Computed values

InAlPSb (P3m1) (-1% biaxial strain in the (11-20) plane) was studied in rev-vdW-DF2, where its mean density of states in a window of roughly ±0.2 eV centred on E_F equals 0.097 states/eV per atom, its strain energy equals 1.477 meV/atom and its mean biaxial stress (tension positive) equals -0.925 GPa.
Within r2SCAN, CNNbV (P3m1) is found to have a mean density of states in a window of roughly ±0.2 eV centred on E_F of 0.623 states/eV per atom and an average electron speed at the Fermi level of 2.902 10⁵ m/s.
GeHf3O8 (P-43m) was studied in PBE, where its volume equals 11 Å^3/atom.
Cs2I6PbSn (P4/m) was studied in GW (G0W0 from PBE), where its calculated band gap equals 1.6 eV. Experimentally, Cs2I6PbSn (alloy, Pnma) has a band gap of 1.35 eV (film, optical absorption onset).
Al2BiSb (Pm) was studied in PET-OMat-S (machine-learned potential), where its volume equals 32 Å^3/atom.
Within HSE06@PBE, CaCdZn6S8 (P-42m) is found to have a calculated min. direct gap of 2.897 eV.
rhombohedral perovskite KNbO3 was studied in PBE, where its ρ equals 4.453 g/cm^3, its mean NN distance equals 2.069 angstrom, its cell parameter a equals 5.737 angstrom, its c lattice constant equals 7.065 angstrom and its mean distance d_avg of the 6 nearest atoms from the K site equals 2.826 angstrom. In experiments on KNbO3 (rhombic, Amm2), the density is 4.64 g/cm³.
A 2D slab of Bi2OSe2 was studied in PET-MAD-S 1.6+D3(BJ) (machine-learned potential), where its in-plane ⟨Y_2D⟩ equals 158.5 N/m.
Within MACE-MPA-0 (machine-learned potential), Cd4HfO8Sn (P2/m) is found to have a VRH shear modulus G of 43.48 GPa, a modulus of elasticity (Hill average) of 117.5 GPa, a Voigt-Reuss-Hill Poisson ratio ν_VRH of 0.351, a speed of sound (longitudinal, polycrystalline) of 4.931 km/s, a polycrystalline transverse sound velocity of 2.360 km/s and a θ_D from elastic constants of 333.5 K.
Within PET-OMat-S (machine-learned potential), C7Ge5 (Cm) (pressure: 4 GPa) is found to have a volume of 12 Å^3/atom.
Al2InN3 (Cm) was studied in GLLB-SC, where its hole effective mass m_h* harmonically averaged over directions equals 0.750 m0.
Within PBE, BiLiO2 (P4mm) (remark: doubtful: it includes the strain energy of another functional's geometry) is found to have a formation energy from the elements of -1.4 eV per atom.
AlIn3O6 (R32) (R3 order with 38% unlike pairs) was studied in r2SCAN, where its CBM effective mass equals 0.24 m0.
Pb2SSe (P4/mmm) (pressure: 3 GPa) was studied in LDA, where its volume equals 25 Å^3/atom.
Ru3Co (Imm2) (-3% uniaxial strain along [010]) was studied in PBEsol, where its mean density of states in a window of roughly ±0.2 eV centred on E_F equals 0.984 states/eV per atom, its average electron speed at the Fermi level equals 4.063 10⁵ m/s, its spin polarization ratio near the Fermi energy equals 3.23 %, its maximum atom-resolved spin moment equals 0.696 μ_B, its strain energy equals 19.77 meV/atom and its uniaxial stress σ (positive in tension) equals -16.77 GPa.
Within PBEsol, Hf2N5Ti2V (C2/m) is found to have a volume of 10 Å^3/atom.